First-principles data

Compound  Symmetry  Case  Functional  Remark  Result  measured
B8 Nb1 Zr3  #191  -  DFT (PBE)  -  density of states within about 0.4 eV of the Fermi energy 0.192 states/eV per atom; G_VRH 221.8 GPa; Hill-averaged Young's modulus 513.4 GPa; elastic stiffness coefficient c11 561.2 GPa; elastic stiffness coefficient c12 74.90 GPa; elastic stiffness coefficient c13 141.8 GPa  -
Hg1 Se1 Sn1 Te1  #6  As_Se (next to 1 Hg and 5 Sn), under -1.6% of biaxial strain in the (100) plane ({100} on the underlying tetragonal axes), 25% As  DFT-LDA  -  density of states within about 0.4 eV of the Fermi energy 0.352 states/eV per atom  -
Bi1 Pt1 Sb1  #146  In_Bi (site 1 of 2), 25% In  DFT (PBE)  -  density of states within about 0.4 eV of the Fermi energy 0.448 states/eV per atom  -
B1 Ga3 P3 Sb1  #25  N_P (site 3 of 3), 1 in 12  DFT-LDA  -  density of states within about 0.4 eV of the Fermi energy 0.178 states/eV per atom  -
MgAl2  Cmcm  -  r2SCAN meta-GGA  -  density of states within about 0.4 eV of the Fermi energy 0.402 states/eV per atom  -
Al6 Ta1 Ti1  #123  vanadium replacing titanium, under +1% of biaxial strain in the (001) plane, 1 in 4  DFT (PBE)  -  density of states within about 0.4 eV of the Fermi energy 0.314 states/eV per atom  -
1T-chromium ditelluride  -  Br_Te, 1 in 18  rev-vdW-DF2  -  density of states within about 0.4 eV of the Fermi energy 0.496 states/eV per atom; spin polarisation of the electronic states near the Fermi level 47.49 %; total spin moment per cell 22.26 μB; maximum site-projected spin moment 2.800 μB  -
L12 FeNi3  -  -  BLYP  -  density of states within about 0.4 eV of the Fermi energy 0.835 states/eV per atom; spin polarisation of the electronic states near the Fermi level -62.54 %; maximum site-projected spin moment 2.769 μB  ordered moment 2.75 μB (for Fe, neutron diffraction)
S4 Ta1 W1  -  vanadium replacing tantalum in a sheet, 1 in 6  r2SCAN meta-GGA  -  density of states within about 0.4 eV of the Fermi energy 0.370 states/eV per atom  -
C1 N3 Zr4  #166  Hf_Zr (next to 3 C and 3 N), 1 in 16  r²SCAN+rVV10  -  density of states within about 0.4 eV of the Fermi energy 0.261 states/eV per atom  -
Al1 As1 Ga1 N1  #160  -  DFT-LDA  -  density of states within about 0.4 eV of the Fermi energy 0.147 states/eV per atom  -
Au2In3Sn  R3m  Cd substituting for Sn, 1 in 4  r2SCAN meta-GGA  -  density of states within about 0.4 eV of the Fermi energy 0.332 states/eV per atom  -
Al4 Ir2 Ni1 Ru1  #166  -  DFT-LDA  doubtful  density of states within about 0.4 eV of the Fermi energy 0.372 states/eV per atom  -
Mo1 S4 Sn1  #59  -  PBE+D3(BJ)  -  density of states within about 0.4 eV of the Fermi energy 0.372 states/eV per atom  -
Si2 Ti1 W1  #44  neutral V_W, 32-atom cell  DFT (PBE)  -  density of states within about 0.4 eV of the Fermi energy 0.518 states/eV per atom  -
TaNbTe4Se4  P2  -  r2SCAN meta-GGA  -  density of states within about 0.4 eV of the Fermi energy 0.281 states/eV per atom; excess enthalpy over a mechanical mixture of P422 TaNbTe8 and P422 TaNbSe8 -5.581 meV atom⁻¹  -